DFT results

formula & space group & case & expt. & method & remark & result \\
\hline
Pd4SiGe3 & I4mm & - & - & DFT-PBE & - & theoretical band-gap energy 0.0 eV \\
TaSi$_{4}$C$_{5}$ & R3m, #160 & lattice fixed to that of GeSi$_{4}$C$_{5}$ & - & GFN1-xTB (tight binding) & - & DOS within ~0.2 eV of E$_{F}$ 0.296 states/eV per atom \\
K2NaGaP2 & Ibam & -3% uniaxial strain along [010] & - & PBE+D4 & doubtful & m$_{e}$* 0.18 mₑ \\
VFe$_{2}$Al & Fm$\bar{3}$m, #225 & - & - & PET-OMat-S (machine-learned potential) & - & K$_{0}$ 216 GPa \\
Sc$_{3}$Ga$_{2}$AlN$_{6}$ & Cm, #8 & ε$_{biax}$ = +0.8% in the (100) plane & - & DFT-PBEsol & - & theoretical minimum vertical band gap 2.280 eV \\
TiTaNb$_{5}$Ru$_{7}$ & Amm2, #38 & uniaxial strain ∥ [100]: -2% & - & DFT-PBE & - & maximum first-shell bond length around ruthenium 3.150 Å; average lateral strain 0.618 % \\
Pb$_{11}$Bi & Pmm2, #25 & uniaxial strain ∥ [001]: +1.6% & - & optB88-vdW & doubtful & DOS within ~0.4 eV of E$_{F}$ 0.526 states/eV per atom \\
L21 MnFe$_{2}$Si & - & - & a = 5.663 Å (L2_1 full Heusler, 300 K, powder XRD) & DFT-PBEsol & - & a 5.521 Å; ρ$_{calc}$ 7.683 g/cm³; mean NN distance 2.391 Å \\
Heusler TiCo$_{2}$Mn & Fm$\bar{3}$m, #225 & - & - & DFT-PBE & - & K$_{0}$ 171 GPa \\
WAg & Pm$\bar{3}$m, #221 & under 2 GPa pressure & - & rev-vdW-DF2 & - & theoretical band-gap energy 0.0 eV \\
In$_{2}$AlSb$_{3}$ & P3m1, #156 & - & - & DFT-r2SCAN & - & cell volume per atom 33 Å³ per atom \\
ZrTaC$_{2}$ & R$\bar{3}$m, #166 & - & - & PET-OMat-S (machine-learned potential) & - & cell volume per atom 12 Å³ per atom \\
Mg$_{2}$GaAl$_{3}$O$_{8}$ & C2/m, #12 & - & - & DFT (LDA) & - & theoretical minimum vertical band gap 3.631 eV \\
NbSi$_{4}$C$_{5}$ & I$\bar{4}$m2, #119 & - & - & PET-OMat-S (machine-learned potential) & - & elastic tensor component C$_{44}$ 45.90 GPa \\
ordered Ga$_{0.5}$Al$_{0.5}$Sb & F$\bar{4}$3m, #216 & - & - & optB88-vdW & doubtful: it includes the strain energy of another functional's geometry & E$_{form}$ -0.2 eV atom⁻¹ \\
monoclinic ZrO2 & P21/c & - & - & WC & doubtful: it includes the strain energy of another functional's geometry & energy relative to the fluorite phase -46.15 meV atom⁻¹ \\
ZnI2O6 & P21 & +0.75% biaxial strain in the (001) plane & - & PET-MAD-S 1.6 (machine-learned potential) & - & cell volume per atom 15 Å³ per atom \\
WVSe$_{3}$Te & P3m1, #156 & - & - & SCAN & doubtful: it includes the strain energy of another functional's geometry & E$_{form}$ -0.5 eV atom⁻¹ \\
ordered HfS$_{0.5}$Se$_{1.5}$ & P$\bar{3}$m1, #164 & P$\bar{3}$m1-ordered, unlike-pair fraction 25% & - & PBE+D3(BJ) & - & E$_{form}$ -1.4 eV atom⁻¹ \\
BaSnO2 & P4mm & - & - & DFT (LDA) & doubtful & hole effective mass (harmonic mean over directions) 0.767 mₑ \\
CoAg$_{3}$Cu$_{2}$ & P4mm, #99 & under 3 GPa pressure & - & DFT (LDA) & - & DOS within ~0.2 eV of E$_{F}$ 0.805 states/eV per atom; electron spin polarization in an energy window around E$_{F}$ -62.90 %; largest single-site spin moment (m$_{max}$) 1.518 Bohr magnetons \\
AgSe & F-43m & - & - & DFT (LDA) & - & E$_{form}$ 0.1 eV atom⁻¹ \\
fcc copper & - & - & bulk modulus = 138 GPa (293 K) & DFT-PBE & - & K$_{0}$ 139 GPa \\
FePtNi & P3m1 & -1.5% biaxial strain in the (0001) plane & - & WC & - & net magnetization 1.2 μB/atom \\